## GeSi2O6 (No. 21), +2% equibiaxial strain in (100)
r²SCAN results
calculated smallest direct gap: 4.930 eV

## T2-MgAl2C2, -1.6% equibiaxial strain in (11-20)
HSE results
calculated smallest direct gap: 3.774 eV

## TiO2-II (Pbcn)
GW (G₀W₀@PBE) results
calculated smallest direct gap: 4.212 eV
experiment: TiO2 (anatase, I41/amd): smallest direct gap = 3.98 eV (experiment quoted from earlier work)

## Pb3ZrHf2O9 (Cmmm)
DFT-LDA results
calculated smallest direct gap: 2.371 eV

## Pb2SnTiO6 (No. 123)
GGA-PBE results
calculated smallest direct gap: 1.665 eV

## tetragonal perovskite PbTiO3
GW (G₀W₀@PBE) results
calculated smallest direct gap: 4.590 eV

## Hg2Zn2S3Se (No. 156)
LAK results
calculated smallest direct gap: 0.746 eV

## GaBNP (No. 187)
HSE06@PBE results
calculated smallest direct gap: 1.485 eV